Computed values

- WMoSe2Te2 (space group P-6m2), under uniaxial strain of +2.25% in the [1-100] direction, other dimensions fixed: rVV10 calculated band gap 0.55 eV
- Pt3PdGeSi3 (space group Pm), at 16 GPa: GGA-PBE volume 14.5 Å³/atom
- HfSnSe4 (space group P-4m2): r²SCAN calculated band gap 0.00 eV
- Ge2STe (space group Cm): GGA-PBE volume 25.3 Å³/atom
- CuGaO2 (copper gallium oxide) (space group Cmc21), (010)-plane biaxial strain: +3%: r²SCAN+rVV10 density of states within about 0.2 eV of the Fermi level 0.225 states/eV per atom
- WSe2, sheet, +0.5% biaxial strain in its plane: r²SCAN calculated band gap 1.58 eV
- hcp nickel (space group P63/mmc), uniaxial strain ε = -0.8% along [1-100]: MACE-MPA-0 (machine-learned potential) (remark: without LO-TO splitting) top optical phonon 284 cm-1
- Li3GeC2 (space group Imm2): GGA-PBE mean electron mass 0.80 m_e
- SnHgSeTe (space group Pmm2), uniaxial strain ε = +3% along [010]: GGA-PBEsol density of states within about 0.2 eV of the Fermi level 0.241 states/eV per atom, mean Fermi velocity 7.367 10⁵ m/s, energy relative to the unstrained cell 5.723 meV/atom, uniaxial stress, positive in tension 2.358 GPa
- Ba2TiSnO6 (space group P4/mmm): GGA-PBEsol volume 13.3 Å³/atom
- SrZn2P2 (space group P-3m1): GGA-PBEsol calculated band gap 0.71 eV; vs lab value: band gap 1.7 eV (powder, diffuse reflectance)
- cubic Laves phase Au2Bi: GGA-PBE lattice constant a 8.080 Å, density 15.19 g/cm³, mean distance to the nearest neighbour 3.021 Å; vs lab value: a = 7.942 Å (C15 (MgCu2 type)), density 15.46 g/cm³ (maldonite, synthetic)